orthorhombic barium metatitanate by HSEsol -> calculated band gap 3.51 eV [experiment: BaTiO3 (P4mm): band gap 3.3 eV (n-type)]
BiNbO$_{4}$ (bismuth orthoniobate) (No. 115) by DFT-PBEsol -> lattice constant a 3.567 Å, lattice constant c 5.765 Å, density 8.282 g/cm³, mean distance to the nearest neighbour 2.117 Å [experiment: BiNbO4 (phase not stated): density 7.297 g/cm³ (from XRD lattice parameters)]
InGa$_{2}$Al$_{2}$As$_{5}$ (No. 8), -2% uniaxial strain along [010] by DFT-PBEsol -> hole mass (harmonic mean over directions) 0.094 m_e, energy relative to the unstrained cell 3.103 meV/atom, uniaxial stress, positive in tension -2.048 GPa
CuGaO$_{2}$ (copper(I) gallium oxide) (No. 36), at 7.5 GPa by DFT (LDA) -> volume 10.6 Å³ per atom [experiment: CuGaO2 (R-3m) at ambient pressure: volume 11.32 Å³/atom (diffraction)]
Ba$_{2}$Sc$_{4}$HfZrO$_{12}$ (No. 6), at 4 GPa by DFT-PBEsol -> lattice constant a 5.363 Å, lattice constant b 8.135 Å, lattice constant c 5.615 Å, density 6.210 g/cm³, mean distance to the nearest neighbour 2.112 Å, shortest distance from Ba to its first shell of neighbours 2.477 Å
Ga$_{2}$Al$_{2}$GeO$_{8}$ (No. 8), +0.8% biaxial strain in the (001) plane by DFT-PBE -> energy relative to the unstrained cell 1.251 meV/atom, mean in-plane stress, positive in tension 2.618 GPa
CdCuAl$_{4}$O$_{8}$ (No. 216) by DFT-PBE -> formation energy -2.34 eV per atom
Zn2InScO5 (P63/mmc) by SevenNet-l3i5 (machine-learned potential) -> shear modulus (Hill average) 48.37 GPa, Young's modulus (Hill average) 129.9 GPa, elastic constant C11 213.8 GPa, elastic constant C12 129.5 GPa, elastic constant C13 84.24 GPa, elastic constant C33 220.1 GPa